rhombohedral ordered MgSn0.5Si0.5O3 in R3, no. 146, (0001) in-plane biaxial strain of +3% by DFT-PBE => a-axis lattice constant 5.239 Å, cell length c 13.58 Å, crystal density 4.499 g/cm³, nearest-neighbor distance averaged over all atoms 1.925 Å, minimum first-shell distance around O 1.817 Å, longest O bond length in the first coordination shell 2.186 Å
hexagonal Zn2PF in P-6m2, no. 187 by r2SCAN+D3(BJ) (remark: doubtful) => density of electronic states g(E) within roughly 0.2 eV on either side of the Fermi level 0.044 states/eV per atom
zirconium(IV) selenide, sheet, uniaxial strain of +1.5% in the sheet plane, transverse to the shortest primitive vector by DFT (r2SCAN) => conduction band minimum below the vacuum level 5.15 eV
Mn6RuPd in P-6m2, +1.5% biaxial strain in the (0001) plane by WC => calculated band gap 0.00 eV
rock-salt YS in Fm-3m by DFT-PBE => density of electronic states g(E) within roughly 0.2 eV on either side of the Fermi level 0.461 states/eV per atom, mean magnitude of the group velocity on the Fermi surface 8.624 10⁵ m/s, polycrystalline shear modulus in the Voigt-Reuss-Hill approximation 44.73 GPa, Hill Young's modulus E_H 115.9 GPa, elastic tensor component C11 232.2 GPa, elastic tensor component C12 25.78 GPa [experiment: shear modulus 48.9 GPa (from the elastic constants, on a single crystal), Young's modulus 125.5 GPa (single crystal, isotropic average of ultrasonic single-crystal elastic constants), C11 250 GPa, C12 20 GPa]
B2 ZrRu by SCAN => V/N 17.3 Å3/atom [experiment: volume 17.21 Å³/atom (diffraction)]
monoclinic In2Au2O3S3 in C2, no. 5, (100) in-plane biaxial strain of -1% by PBE+D3(BJ) => calculated band gap 0.50 eV
tetragonal NaMnAs in P4/nmm, no. 129 by DFT-PBEsol => V/N 19.0 Å3/atom [experiment: volume 20.87 Å³/atom (diffraction)]
tetragonal ordered Al0.5Ga0.5N in P4/mmm, no. 123, +0.5% [110] uniaxial strain by PBE+D3(BJ) => V/N 8.9 Å3/atom
Sn3SiO8 in P2 by HSE06@PBE => calculated band gap 3.45 eV
monoclinic ordered K0.5Na0.5HSe in Pm, no. 6 by DFT-PBE => calculated band gap 2.28 eV
orthorhombic Al2PbSnO6 in Pmm2, no. 25 by DFT-PBEsol => V/N 17.7 Å3/atom
NbMoSe4, sheet, in-plane strain: +1.6%, biaxial by DFT (r2SCAN) => electron work function 5.67 eV
monoclinic Ca3SO6 in P21/m, no. 11 by rev-vdW-DF2 => calculated band gap 3.49 eV
monoclinic ordered Ga0.75Al0.25As in Pm, no. 6, (001) in-plane biaxial strain of -1% by PET-MAD-S 1.6 (machine-learned potential) => V/N 22.5 Å3/atom
B2NP in P3m1 by DFT-PBE => incompressibility 214 GPa
NaBiO3 in R-3c by DFT (LDA) => E_form -1.17 eV atom⁻¹
CdZn3S3Se in Cm, +0.8% biaxial strain in the (001) plane by DFT-PBE (remark: without LO-TO splitting) => top zone-centre optical mode 302 cm⁻¹
Ti2Ag in I4/mmm, at 4.5 GPa by DFT-PBEsol => a-axis lattice constant 2.850 Å, cell length c 11.81 Å, crystal density 7.047 g/cm³, nearest-neighbor distance averaged over all atoms 2.778 Å, minimum first-shell distance around Ti 2.742 Å, longest Ti bond length in the first coordination shell 2.856 Å [experiment: Ti2Ag (MoSi2 type (C11b), I4/mmm) at ambient pressure: a = 2.95 Å]
cubic potassium niobium oxide by DFT-PBEsol => a-axis lattice constant 3.985 Å, crystal density 4.724 g/cm³, nearest-neighbor distance averaged over all atoms 2.157 Å, minimum first-shell distance around K 2.818 Å, longest K bond length in the first coordination shell 2.818 Å [experiment: a = 4.023 Å (cubic), density 4.634 g/cm³ (cubic perovskite, calculated from crystal structure)]
tetragonal CoPdNi6 in P4/mmm, no. 123 by DFT (LDA) => net magnetization 0.72 μ_B/atom
hexagonal barium zirconium selenide in P63/mmc, no. 194, pressure: 3 GPa by DFT-PBE => V/N 27.1 Å3/atom
cubic Tl3SbI6 in Fm-3m, no. 225, pressure: 6 GPa by DFT-PBE => V/N 38.7 Å3/atom
trigonal Cd3MgZn2O6 in P31m, no. 157, +0.5% [11-20] uniaxial strain by DFT-PBEsol (remark: without LO-TO splitting) => top zone-centre optical mode 540 cm⁻¹
gallium(II) selenide, sheet by PBE+D3 => ionization potential 5.76 eV
Pt4S3Se3Te2 in Pm by DFT (r2SCAN) => density of electronic states g(E) within roughly 0.4 eV on either side of the Fermi level 0.187 states/eV per atom
tetragonal KPb2Br5 in I4/mcm, no. 140 by PET-OMat-S (machine-learned potential) => elastic tensor component C44 5.41 GPa, Voigt-Reuss-Hill Poisson ratio ν_VRH 0.268, polycrystalline longitudinal sound velocity 2.105 km s⁻¹, v_t (polycrystal) 1.185 km s⁻¹, θ_D from elastic constants 121.3 K
HfWMo2N4 in P2/m by DFT-PBE => a-axis lattice constant 4.992 Å, cell parameter along the b axis 2.926 Å, cell length c 5.776 Å, crystal density 12.01 g/cm³, nearest-neighbor distance averaged over all atoms 2.193 Å, lattice angle β of the conventional cell 90.17 deg
orthorhombic ordered Zr0.25Hf0.75Si in Pmm2, no. 25 by PET-OMat-S (machine-learned potential) => V/N 17.9 Å3/atom
orthorhombic Fe3Co7 in Amm2, no. 38, (001) in-plane biaxial strain of +2% by DFT-PBEsol => density of electronic states g(E) within roughly 0.2 eV on either side of the Fermi level 1.239 states/eV per atom, degree of spin polarisation around E_F -58.02 %, largest local magnetic moment (spin contribution) 2.413 μB, mean biaxial stress (tension positive) 5.549 GPa
orthorhombic barium dihydride by DFT-PBEsol => V/N 17.5 Å3/atom [experiment: volume 18.54 Å³/atom (diffraction)]
columbite titania by DFT-PBE => V/N 10.5 Å3/atom [experiment: TiO2 (P42/mnm): volume 10.39 Å³/atom (300 K, diffraction)]